tetragonal zircon bismuth vanadate (110) surface (space group I4_1/amd, #141), film 5.2 angstroms in thickness; HSEsol; computed band gap: 4.69 eV
Hf2CSi (space group Pmc2_1, #26); DFT-PBEsol; computed band gap: 0.00 eV
Ti5Ni3Si8 (space group Pm, #6); DFT-PBEsol; computed band gap: 0.00 eV
stishovite (SiO2) (space group P42/mnm), (110) surface, 5.9 Å film; WC; computed band gap: 4.11 eV [experimental value: bulk SiO2 (P42/mnm): optical gap 8.75 eV (single crystal, 290 K, optical absorption threshold)]
Sn3S2Se4 (space group Cm, #8), sheet, 2 monolayers; HSE06@PBE; computed band gap: 1.35 eV
ordered Ta0.5Nb0.5N (110) surface (space group Cmc2_1, #36), film 8.2 angstroms in thickness; DFT-PBEsol; computed band gap: 0.00 eV
HfO2 (space group P42/nmc), (100) surface, 7.1 Å film; HSE06@PBE; computed band gap: 5.52 eV [experimental value: HfO2 (phase not stated): band gap 6.0 eV (gate oxide)]
ordered Mg0.5Zn0.5Se (space group P6_3mc, #186); GLLB-SC; computed band gap: 2.80 eV